In experiments on BP (F-43m), the volume is 11.77 Å³/atom (diffraction). r2SCAN meta-GGA predicts that c-BP has a volume of 11.7 Å3/atom.

EAM (force field) predicts that TaWCo6 (P4/mmm, #123) (+1.6% biaxial strain in the (001) plane) has a volume of 12.3 Å3/atom.

PET-MAD-S 1.6 (machine-learned potential) predicts that Zn4SSeTe2 (Cm, #8) has a formation enthalpy of -0.72 eV per atom.

revTPSS predicts that KScZr2O6 (Amm2) has a volume of 14.2 Å3/atom.

r2SCAN meta-GGA predicts that Zr3SiO8 (Pmmm, #47) has a direction-averaged hole mass mh (harmonic mean) of 1.127 mₑ.

PET-OMAD-S+D3(BJ) (machine-learned potential) gives W3MoS6Te2 (Pm, #6) (-0.75% biaxial strain in the (001) plane) a volume of 18.1 Å3/atom.

HSE06@PBE predicts that CdAs2 (I4_122, #98) has a calculated Eg^dir of 1.443 eV.

LAK predicts that ordered In0.5Ga0.5N (P3m1, #156) has a volume of 13.9 Å3/atom.